Formula & Space group & Case & Functional & Remark & Result & lab value \\
\hline
In3Al2P3As2 & Imm2 & (100) face, 8.2 Å film & SCAN+rVV10 & - & calculated direct band gap 1.492 eV & - \\
In2Al2N3P & P3m1 & (11-20) face, 5.1 Å film & hybrid DFT (HSE06) & - & calculated direct band gap 1.765 eV & - \\
InI2 & Pnna & (001) face, 11.0 Å film & hybrid DFT (HSE06) & - & calculated direct band gap 3.015 eV & - \\
HfWS4 & P21 & (100) face, 11.3 Å film & hybrid DFT (HSE06) & doubtful: the gap is so narrow that the bands may be crossed or inverted & calculated direct band gap 0.124 eV & - \\
YZnSbO & P4/nmm & (100) surface, 4.0 Å film & hybrid DFT (HSE06) & - & calculated direct band gap 1.088 eV & - \\
TlBr & P63/mmc & - & sX-LDA & - & calculated direct band gap 2.514 eV & TlBr (CsCl structure, Pm-3m): smallest direct gap = 3.02 eV (4.2 K, X6+ to X6-) \\
SrTiO3 & P21/m & (100) face, 5.4 Å film & DFT (PBEsol) & - & calculated direct band gap 3.599 eV & bulk SrTiO3 (cubic perovskite): smallest direct gap = 3.75 eV (298 K, Gamma-Gamma) \\
InGaAs2 & Pmc21 & (010) face, 7.2 Å film & DFT (r2SCAN) & - & calculated direct band gap 1.367 eV & Ga0.5In0.5As (alloy, F-43m): band gap = 0.72 eV (polycrystal, 300 K, direct, n = 5e16 to 2.5e18 cm-3, photoconductivity) \\
Fr4RbBr5 & Immm & (100) face, 7.7 Å film & HSEsol & - & calculated direct band gap 4.271 eV & - \\
AgAlO2 & Pna21 & (100) surface, 5.3 Å film & HISS+SOC & - & calculated direct band gap 4.185 eV & - \\
CsGaH4 & Pnma & - & vdW-DF3-opt2 & - & calculated direct band gap 4.733 eV & - \\
SrGeF6 & Fm-3m & - & r²SCAN+SOC & - & calculated direct band gap 7.282 eV & - \\
Tl2PtCl5Br & I4mm & (100) face, 10.4 Å film & HISS & - & calculated direct band gap 3.395 eV & - \\
Ga2PAs & - & (110) film, about 10 Å thick & HISS & - & calculated direct band gap 1.384 eV & - \\
TaO2 & P21/c & (001) face, 10.1 Å film & hybrid DFT (HSE06) & - & calculated direct band gap 1.538 eV & TaO2 (P42/mnm): band gap = 0.3 eV (film, spectroscopic ellipsometry) \\
RbCaSb & - & (100) film, about 11 Å thick & DFT (PBEsol) & - & calculated direct band gap 1.253 eV & - \\
Rb3LaCl6 & C2/m & (010) face, 8.0 Å film & AM05 & - & calculated direct band gap 4.765 eV & - \\
alpha-Sn & Fd-3m & (311) face, 7.9 Å film, hydrogen-capped & hybrid DFT (HSE06) & - & calculated direct band gap 1.610 eV & bulk Sn (Fd-3m): band gap = 0 eV (at an unstated temperature) \\
In2S3 & Fddd & - & HISS & - & calculated direct band gap 2.290 eV & In2S3 (β, I41/amd): smallest direct gap = 2.03 eV (300 K, optical) \\
Ga4AlP5 & R3m & (11-20) face, 7.7 Å film & AM05 & - & calculated direct band gap 1.601 eV & - \\
Al2BAs3 & - & (010) film, about 11 Å thick (on the ordered crystal's own axes) & HSE12s & - & calculated direct band gap 1.446 eV & - \\
KBr3 & P-1 & (001) surface, 7.0 Å film & N12-SX & - & calculated direct band gap 3.344 eV & - \\
RbTlI2 & R3m & - & hybrid DFT (HSE06) & - & calculated direct band gap 3.687 eV; direction-averaged hole mass mh (harmonic mean) 1.634 m_e & - \\
AgTaO3 & P4/mbm & (100) face, 11.0 Å film & mTASK & - & calculated direct band gap 3.711 eV & - \\
CaHfO3 & R-3 & - & hybrid DFT (HSE06) & - & calculated direct band gap 6.746 eV & - \\
CsSnSb & P63mc & (11-20) surface, 9.0 Å film & HSE12s & - & calculated direct band gap 0.871 eV & - \\
LiMgBN2 & I-4m2 & (100) face, 3.8 Å film & DFT (r2SCAN) & - & calculated direct band gap 3.146 eV & - \\
CdSe & P42/mnm & (100) face, 11.1 Å film & HISS & - & calculated direct band gap 2.407 eV & bulk CdSe (P63mc): band gap = 1.7 eV (300 K) \\
AlCl3 & R-3 & - & HSE06+D3 & - & calculated direct band gap 7.036 eV & - \\
Cu2HgSiS3Se & Cm & (010) face, 3.9 Å film & hybrid DFT (HSE06) & - & calculated direct band gap 2.548 eV & - \\
In3Al2PSb4 & R3m & (11-20) face, 8.8 Å film & hybrid DFT (HSE06) & - & calculated direct band gap 1.613 eV & - \\
Cd4HgS3Te2 & Cm & (010) face, 6.5 Å film & hybrid DFT (HSE06) & - & calculated direct band gap 2.269 eV & - \\